Q: What does HSE06@PBE give for OPb6Te5 (C2/m) (ε_biax = +2.4% in the (001) plane)?
A: The computed electronic band gap is 0.9 eV.

Q: What does GGA-PBE give for zinc silicon nitride (P3m1) (uniaxially strained by +2% along [0001], zero transverse strain)?
A: The hole conductivity effective mass (directional harmonic mean) is 0.538 m₀, the elastic strain energy is 4.276 meV atom⁻¹ and the axial stress under uniaxial loading (tensile positive) is 6.794 GPa.

Q: What does rev-vdW-DF2 give for rhenium ditelluride (P63/mmc) (remark: without LO-TO splitting)?
A: The top zone-centre optical mode is 213 cm⁻¹.

Q: What does GGA-PBEsol give for GeSi2Sn (Pmm2) (under +1.5% shear between [100] and [001])?
A: The elastic strain energy is 0.890 meV atom⁻¹ and the τ_shear is 0.797 GPa.

Q: What does r²SCAN give for PtS4Sn (P2/m) (remark: doubtful: it includes the strain energy of another functional's geometry)?
A: The formation energy per atom is -0.5 eV/atom.

Q: What does GGA-PBE give for CoCuAl2 (P4/mmm) (+1.5% uniaxial strain along [001])?
A: The volume is 13 Å^3/atom.

Q: What does r²SCAN give for ilmenite silver bismuthate (uniaxially strained by +3.6% along [0001], zero transverse strain)?
A: The near-Fermi-level density of states (DOS, window half-width ≈ 0.2 eV) is 0.583 states/eV per atom, the elastic strain energy is 4.547 meV atom⁻¹ and the axial stress under uniaxial loading (tensile positive) is 2.763 GPa.

Task: estimate the r2SCAN+D3(BJ) result for AsGa2P (P3m1) (ε_biax = -2% in the (10-10) plane).
Answer: volume 21 Å^3/atom

Q: What does PET-OMat-S (machine-learned potential) give for GaN5Sc4 (I4/m)?
A: The bulk modulus K is 191 GPa.

Task: estimate the HSE result for ScAlO3 (R-3).
Answer: computed E_g (direct) 6.626 eV

Task: estimate the r²SCAN result for rhombohedral iron trifluoride (R-3c) (ε_biax = +3% in the (0001) plane).
Answer: highest spin moment of any atom 4.200 Bohr magnetons
As measured, unstrained FeF3 (rhombohedral, R-3c) has an ordered moment of 4.45 μB (for Fe, neutron diffraction).

Task: estimate the MS2 result for C2TiV (R-3m).
Answer: near-Fermi-level density of states (DOS, window half-width ≈ 0.2 eV) 0.408 states/eV per atom and Fermi velocity averaged over the Fermi surface 4.253 10⁵ m/s

Task: estimate the GGA-PBEsol result for InSnTe2 (P4/mmm).
Answer: lowest q = 0 optical phonon frequency ν_opt (minus sign if imaginary) 30.01 cm⁻¹

Q: What does rev-vdW-DF2 give for AlBN2 (Pmm2) (remark: doubtful)?
A: The hole conductivity effective mass (directional harmonic mean) is 1.060 m₀.

Task: estimate the PBE+U result for Fe2O4Rb2Zn (C2/c).
Answer: volume 17 Å^3/atom

Task: estimate the rev-vdW-DF2 result for O6SeSn3 (P-1) (ε_biax = +0.8% in the (001) plane) (remark: doubtful).
Answer: hole conductivity effective mass (directional harmonic mean) 2.321 m₀

Task: estimate the r²SCAN result for K4CdMn3F12 (Cmmm).
Answer: highest spin moment of any atom 4.620 Bohr magnetons

Task: estimate the rigid-ion Morse (force field) result for SnSi2O6 (C2) (+1.5% uniaxial strain along [100]) (remark: without LO-TO splitting).
Answer: top zone-centre optical mode 1007 cm⁻¹

Task: estimate the PW91 result for gallium(III) nitride (P63/mmc).
Answer: computed electronic band gap 1.4 eV
In the lab, GaN (wurtzite, P63mc) shows a band gap of 3.4 eV (at Γ).

Q: What does HSE06@PBE give for Na2TaNbO6 (Fm-3m)?
A: The computed E_g (direct) is 3.748 eV.

Task: estimate the GGA-PBEsol result for Mo2W (Fmmm) (uniaxial strain ε = +1% along [001]).
Answer: maximum first-shell W–neighbour separation r_max 2.740 Å and mean transverse strain ε_trans -0.309 %

Task: estimate the GGA-PBEsol result for zirconium oxide (Pca21) (ε_biax = -1.5% in the (001) plane).
Answer: a 5.179 Å, b-axis length 4.978 Å, lattice parameter c 5.127 Å, ρ_calc 6.192 g/cm3, average nearest-neighbor distance ⟨d_NN⟩ 2.056 Å and minimum first-shell distance around Zr 2.024 Å
Measurements on ZrO2 (Pca21) find a = 5.26, b = 5.068, c = 5.077 Å (diffraction, on the paper's own axes). Measurements on unstrained ZrO2 (α, monoclinic, P21/c) find a density of 5.68 g/cm³ (293 K).

Task: estimate the SevenNet-l3i5+D3(BJ) (machine-learned potential) result for Zn4HfSiO8 (I-4).
Answer: bulk modulus K 115 GPa

Task: estimate the PET-OMat-S (machine-learned potential) result for AgAu2Ni (F-43m).
Answer: volume 16 Å^3/atom

Task: estimate the PET-MAD-S 1.6 (machine-learned potential) result for PdPtSi (F-43m).
Answer: formation energy per atom -0.7 eV/atom

Q: What does r²SCAN give for hexagonal close-packed aluminum?
A: The near-Fermi-level density of states (DOS, window half-width ≈ 0.2 eV) is 0.378 states/eV per atom.

Task: estimate the GGA-PBEsol result for Ba2ZrTiO6 (Fm-3m).
Answer: volume 14 Å^3/atom

Task: estimate the SevenNet-l3i5 (machine-learned potential) result for N3Ti2Zr (Immm).
Answer: volume 11 Å^3/atom

Task: estimate the GGA-PBE result for PtSi4Ti3 (Pm).
Answer: volume 15 Å^3/atom

Task: estimate the GGA-PBE result for AlN2Sc (P4/mmm) (remark: doubtful).
Answer: lowest q = 0 optical phonon frequency ν_opt (minus sign if imaginary) 137.2 cm⁻¹ and average high-frequency dielectric constant 9.293

Q: What does r2SCAN+rVV10 give for SSeSi (P3m1)?
A: The electron band mass is 0.34 m₀.

Q: What does GFN1-xTB (tight binding) give for zinc-blende indium(III) phosphide (uniaxial strain ε = -1% along [111]) (remark: without LO-TO splitting)?
A: The top zone-centre optical mode is 337 cm⁻¹.
In the lab, unstrained InP (zinc blende (B3), F-43m) shows a highest zone-centre phonon of 306.9 cm⁻¹ (confocal micro-Raman).